Compound; Symmetry; System; Theory; Remark; Result; expt.
Cs₃HoO₃; C2/m; -; DFT-r2SCAN; -; cell volume per atom 26.8 Å³ per atom; -
RbSnClF₂; Cm; -; rev-vdW-DF2; -; "mass per unit volume 3.67 g/cc; formation energy with respect to competing phases 39 meV per atom"; -
Mn₄Ni₇Cu₂Ge₃; R3m; -; DFT-r2SCAN; -; cell volume per atom 12.0 Å³ per atom; -
Rb₂TiSb₂S₆; P-1; -; DFT-HSE06; -; calculated bandgap energy 1.46 eV; -
Co2VSi; Fm-3m; -; DFT-PBE; -; cell volume per atom 11.4 Å³ per atom; -
RaCd₂As₂; I4/mmm; -; HSEsol; -; magnetization M 0.00 μB per atom; -
Cs₂NbSeBr₅; I4mm; -; r²SCAN+rVV10; -; magnetization M 0.00 μB per atom; -
YRhTe; F-43m; -; r²SCAN, on the structure from r²SCAN; -; electronic contribution to the dielectric constant (r2SCAN) 14.97; -
gadolinium aluminate (GdAlO₃); R-3c; -; DFT-r2SCAN; -; "largest atom-resolved magnetic moment 6.87 μB; magnetisation μ0M 0.00 T; magnetic energy difference ΔE = E_other − EFM (lowest-energy other order) -2 meV per magnetic atom"; GdAlO3 (Pnma): ordered moment 6.1 μB (for Gd, below 0.83 of the Néel temperature, neutron diffraction)
Cs₂MoO₂S₂; C2/c; -; DFT-HSE06; -; calculated Eg (direct) 3.26 eV; -
YAsS; P4/nmm; -; DFT-r2SCAN; -; cell volume per atom 20.7 Å³ per atom; -
lithium metavanadate (LiVO₃); P2₁/m; ISPIN = 1; DFT-r2SCAN; -; calculated Eg (direct) 2.70 eV; LiVO3 (C2/c): band gap 3.1 eV (powder, 295 K, diffuse reflectance)
LuCo₂Cr₃S₈; R-3m; -; DFT-r2SCAN; -; formation energy per atom -1.10 eV/atom; -
CoO2; R-3m; -; DFT-r2SCAN; -; calculated Eg (direct) 0.40 eV; -
GdGaUO₆; P2₁; -; DFT-r2SCAN; -; formation energy per atom -3.04 eV/atom; -
Ba2UHfO6; C2/m; -; r²SCAN+U; the magnetic order is undecided; "largest atom-resolved magnetic moment 1.66 μB; magnetisation μ0M 0.00 T; magnetic energy difference ΔE = E_other − EFM (lowest-energy other order) 0.0 meV per magnetic atom"; -
BaSi₃P₂Se₄; C2; -; DFT-r2SCAN; -; cell volume per atom 25.2 Å³ per atom; -
YPaBr8; Cm; -; r²SCAN+rVV10; -; "mass per unit volume 4.77 g/cc; formation energy with respect to competing phases 36 meV per atom; cohesive energy of the solid 4.06 eV/atom"; -
CaCd₂As₂; P-3m1; -; DFT-r2SCAN; -; cell volume per atom 24.2 Å³ per atom; volume 23.99 Å³/atom (diffraction)
Ga₂AlTe₃; Cm; -; r²SCAN+rVV10; -; formation energy per atom -0.43 eV/atom; -
ordered K₀.₅Na₀.₅LiO; P4/nmm; -; DFT-r2SCAN; -; formation energy per atom -1.60 eV/atom; -
Pr₂Ti₂O₃Se₂; I4/mmm; u: 5.7, double counting: following, kelvin: 600; PBEsol+DMFT at 600 K with U = 5.7 eV, paramagnetic; "4f levels left out; 4f moments left out"; "energy gap from paramagnetic DMFT 0.0 eV; DMFT mass renormalization 2.1; DMFT-calculated electronic heat capacity coefficient per f.u. 21.5 mJ/(mol K²); largest screened local moment along one axis from paramagnetic DMFT 0.8 μB; largest instantaneous local magnetic moment along one axis from DMFT 1.66 μB"; -
CaCu5-type YNi₅; -; -; r²SCAN+rVV10; -; "largest atom-resolved magnetic moment 0.51 μB; magnetisation μ0M 0.28 T; abs(P(EF)) 51 %; magnetic energy difference ΔE = E_other − EFM (lowest-energy other order) 27 meV per magnetic atom"; -
LaHf₄TaO₁₂; Imm2; -; DFT-PBE; -; magnetization M 0.00 μB per atom; -